Computed values

Formula & Space group & Case & Theory & Remark & Volume [Å³ per atom] & expt. \\
\hline
GePb8Sn & R3m & - & rev-vdW-DF2 & - & 40.6 & - \\
yttrium scandate & P63/mmc & +3% equibiaxial strain in (0001) & LAK & - & 14.3 & - \\
BiFe2O6Ru & R3 & - & PBE & not the ground state & 12.1 & - \\
wurtzite lithium chloride & - & - & MACE-MPA-0 (machine-learned potential) & - & 21.5 & LiCl (Fm-3m): volume 17.00 Å³/atom (diffraction) \\